DFT results

- TlCsO$_2$ (R$\bar{3}$m): PBEsol, at 300 K with vibrations atomic volume at 300 K with phonon contributions (PBEsol) 18.28 Å3/atom
- ZnBr2 (P3121): r2SCAN+rVV10 calculated density 4.34 g/cc, cohesive energy of the solid 2.53 eV per atom [experiment: ZnBr2 (I41/acd): density 4201 kg/m³ (298 K), cohesive energy 159.6 kcal/mol (298 K)]
- Fe2IrTcO8 (P-1): r2SCAN heat of formation -1.39 eV per atom
- Tl3VSe4 (I-43m): r2SCAN+rVV10 reaction energy ΔE$_{rxn}$ for decomposition releasing Se(s) 0.59 eV per Se atom, weight loss as selenium in the first decomposition step 9.4 %
- CsBF$_4$ (F$\bar{4}$3m): r2SCAN0 cell volume per atom 18.6 Å3/atom [experiment: CsBF4 (Pnma): volume 18.12 Å³/atom (diffraction)]
- CrZrOF5 (P1, triclinic): r2SCAN+U calculated density 3.59 g/cc, E$_{hull}$ (compound itself excluded from the hull) 74 meV per atom
- PdBaS$_2$ (Cmcm): r2SCAN heat of formation -1.44 eV per atom
- TiCoLi$_4$O$_6$ (C2/m): PBEsol+DMFT at 600 K, paramagnetic largest DMFT instantaneous local moment m$_{inst}$ along the spin quantisation axis 1.56 μB, largest PM-state long-lived site magnetic moment along one axis calculated with DMFT 1.0 μB, computed energy gap of the paramagnetic state from dynamical mean-field theory 0.3 eV